DFT results

According to DFT-r2SCAN, CaB2C2 in I4/mcm (no spin) has a heat of formation of -0.42 eV atom⁻¹.

At the DFT-r2SCAN level, BiSbAs2 in R3m shows a volume per atom of 27.7 A^3/atom.

At the HSE06 with spin-orbit coupling level, Na3LuSb2 in I-42d shows a ΔEg (smallest vertical gap minus band gap, HSE06 with SOC) of 0.31 eV and a decrease in the HSE06 bandgap on including SOC of 0.10 eV.

According to r2SCAN+U, VO2(M1) in P21/c has a compression modulus of 213 GPa. Measurements on VO2 (P21/c) find a bulk modulus of 194 GPa (monoclinic M1, single crystal, 300 K, single-crystal XRD equation of state).

According to r2SCAN+D4, Mo3Te3S in R-3 has a density ρ of 6.82 g/cm3, a formation energy with respect to competing phases of 36 meV per atom and a total density of states (TDOS) at EF of 0.64 per eV per atom.

At the DFT-PBEsol level, CaLu2O4 in Cmcm (remark: without LO-TO splitting) shows a highest phonon wavenumber at q = 0 (without LO–TO splitting) of 612 1/cm.

At the PBE+U level, Hg2Fe3O2F7 in C2/m shows a net magnetic moment μ of 0.00 μB per atom.

At the DFT-PBE level, LiPtSi in P4/nmm shows a heat of formation of -0.56 eV atom⁻¹.

At the DFT-r2SCAN level, Cu2MnSnSe4 in I-4 shows a compression modulus of 60 GPa.

According to DFT-PBE, AgCuF7 in Imma has a volume per atom of 15.8 A^3/atom.

At the DFT-r2SCAN level, K2Si2O5 in R3 shows a volume per atom of 14.8 A^3/atom. In experiments on K2Si2O5 (Cc), the volume is 15.15 Å³/atom (150 K, diffraction).

At the DD-RSH-CAM with spin-orbit coupling level, Ba2GaNbO6 in Fm-3m shows a computed electronic band gap of 5.87 eV.